[DFT (r2SCAN)] orthorhombic ordered Si0.5Ge0.3Sn0.2 (Imm2) (remark: doubtful: it includes the strain energy of another functional's geometry): formation energy = 0.1 eV atom⁻¹
[vdW-DF] MoSeTe (Cm) (remark: doubtful: it includes the strain energy of another functional's geometry): formation energy = -0.3 eV atom⁻¹
[PET-OMAD-S (machine-learned potential)] ScInGaN3 (P21/m): formation energy = -0.7 eV atom⁻¹
[RPBE] Sc2TaNbO8 (P2): formation energy = -3.1 eV atom⁻¹
[PBEsol+D3(BJ)-ATM] GaAl4PAs4 (R3m): formation energy = -0.4 eV atom⁻¹
[PET-OMat-S (machine-learned potential)] monoclinic Ag2As2S3Te2Se (Cm): formation energy = 0.0 eV atom⁻¹
[LAK] SrLiSn (P63/mmc) (remark: doubtful: it includes the strain energy of another functional's geometry): formation energy = -0.5 eV atom⁻¹
[optB88-vdW] TiSnS2Se2 (C2/m) (remark: doubtful: it includes the strain energy of another functional's geometry): formation energy = -0.8 eV atom⁻¹
[PW91] pseudobrookite magnesium dititanate (remark: doubtful: it includes the strain energy of another functional's geometry): formation energy = -3.1 eV atom⁻¹; vs measured: formation enthalpy -2509 kJ/mol (298 K, NIST-JANAF thermochemical tables)
[DFT (PBE)] monoclinic Cd2P3Cl (C2/c): formation energy = -0.4 eV atom⁻¹
[DFT (PBEsol)] AlGa3Te2SeS, nanosheet: formation energy = -0.4 eV atom⁻¹
[rev-vdW-DF2] FeB-type titanium monosilicide (remark: doubtful: it includes the strain energy of another functional's geometry): formation energy = -0.8 eV atom⁻¹; vs measured: formation enthalpy -39.2 kcal/mol (orthorhombic)
[DFT (PBEsol)] cubic Pa3Sb4 (I-43d): formation energy = -0.5 eV atom⁻¹
[DFT (PBEsol)] tetragonal Zr2SnSiO8 (I-4m2) (remark: doubtful: it includes the strain energy of another functional's geometry): formation energy = -2.8 eV atom⁻¹
[DFT (PBEsol)] ordered Ta0.25Nb0.75S2, nanosheet: formation energy = -1.1 eV atom⁻¹
[AM05] orthorhombic TaW (Cmmm) (remark: doubtful: it includes the strain energy of another functional's geometry): formation energy = 0.0 eV atom⁻¹
[revPBE] monoclinic NaLiAl2Si4O12 (C2) (remark: doubtful: it includes the strain energy of another functional's geometry): formation energy = -2.6 eV atom⁻¹
[DFT-LDA] orthorhombic CoNiB2 (Pmn2_1) (remark: doubtful: it includes the strain energy of another functional's geometry): formation energy = -0.4 eV atom⁻¹
[PET-OMat-S (machine-learned potential)] tetragonal Ag2NiSn (P4/nmm): formation energy = 0.0 eV atom⁻¹
[PBEsol+D3(BJ)] orthorhombic Li2Ga (Cmcm): formation energy = -0.3 eV atom⁻¹; vs measured: formation enthalpy -73.8 kJ/mol, or -0.255 eV per atom (by direct reaction calorimetry)
[MACE-MPA-0 (machine-learned potential)] LaScTaNbO8 (C2): formation energy = -3.2 eV atom⁻¹
[DFT (r2SCAN)] orthorhombic Al4HfZrO10 (Amm2): formation energy = -3.5 eV atom⁻¹
[DFT (PBEsol)] In6Ga2Se6TeS, sheet: formation energy = -0.5 eV atom⁻¹
[PET-OMAD-S (machine-learned potential)] rhombohedral In3Ga2AsSb4 (R3m): formation energy = -0.1 eV atom⁻¹